## rhombohedral InGaZnO4 (11-20) (R3m, no. 160), 8.3 Å slab
AM05 results
conduction band minimum below the vacuum level: 4.45 eV

## SbVS4 (P-6m2), Hf substituting for V, 1 in 4
PBE+D3(BJ) results
unit-cell parameter a: 3.402 angstrom
c-axis lattice parameter: 11.86 angstrom
average distance from the dopant site to its 6 nearest neighbors: 2.538 angstrom
volume change per atom: 2.953 %

## brucite-type H2FeO2
rev-vdW-DF2 results
calculated bandgap energy: 0.00 eV

## PbCdBr4 (P2/m), sheet, 1 layer
rev-vdW-DF2 results
average nearest-neighbor distance: 2.856 angstrom
separation of the outermost nuclei along the surface normal: 3.369 angstrom
unit-cell parameter a: 4.154 angstrom
b lattice parameter: 7.368 angstrom

## Fe2Ni (Immm), (010) surface, 8.4 Å film
DFT (PBEsol) results
net spin moment: 2.00 μ_B/atom

## sillimanite (Al2SiO5), substitutional cadmium impurity at the aluminum site (CdAl) (4-fold site), 1 of 8 replaced
DFT (PBEsol) results
total spin magnetic moment of the cell: 0.999 μ_B
largest local spin magnetic moment μ_spin: 0.173 μ_B

## cuprostibite (Cu2Sb), (100) surface plane, 6.1 Å slab
DFT (PBE) results
average nearest-neighbor distance: 2.556 angstrom
distance between the top and bottom atomic planes of the slab: 4.252 angstrom
separation of the closest pair of atoms: 2.506 angstrom

## orthorhombic GeAsSe (Pnna, no. 52), 2D sheet, thickness of 2 layers
HSE06@PBE results
calculated bandgap energy: 2.45 eV

## orthorhombic Zr3Cu2Pd2Si2 (Amm2, no. 38)
SevenNet-l3i5 (machine-learned potential) results
atomic volume: 16.4 Å^3/atom

## InGaBi2 (P-4m2)
MACE-MPA-0 (machine-learned potential) results
atomic volume: 29.7 Å^3/atom

## tetragonal Si2GeSn (P-4m2, no. 115), neutral germanium antisite on the tin site (GeSn), periodic cell with 32 atoms
B3LYP results
calculated maximum gap around the Fermi energy: 1.118 eV
calculated HOMO-LUMO energy gap ΔEHL: 1.118 eV

## tetragonal Ge5SiN8 (I-4, no. 82), neutral silicon antisite on the germanium site (SiGe) (site 1 of 2), 28-atom host supercell, chemical potentials taken from the elemental phases
PW91 results
remark: doubtful: it includes the strain energy of another functional's geometry
energy of formation: -2.59 eV

## CaC2-type BaO2 (001), 10.4 Å slab
DFT-LDA results
ionization energy: 4.74 eV

## monoclinic Ge4SSe3 (Pm, no. 6)
rev-vdW-DF2 results
calculated maximum gap around the Fermi energy: 0.761 eV
calculated HOMO-LUMO energy gap ΔEHL: 0.761 eV
experiment: GeS0.25Se0.75 (alloy, Pnma): band gap 1.27 eV (nanostructure, diffuse reflectance)

## orthorhombic K2PdO2 (Immm, no. 71)
DFT (PBEsol) results
calculated minimum vertical band gap: 1.453 eV

## tetragonal WMoN (100) (I-4m2, no. 119), 4.2 Å slab
DFT (PBE) results
density of states within about 0.2 eV of the Fermi energy: 0.859 states/eV per atom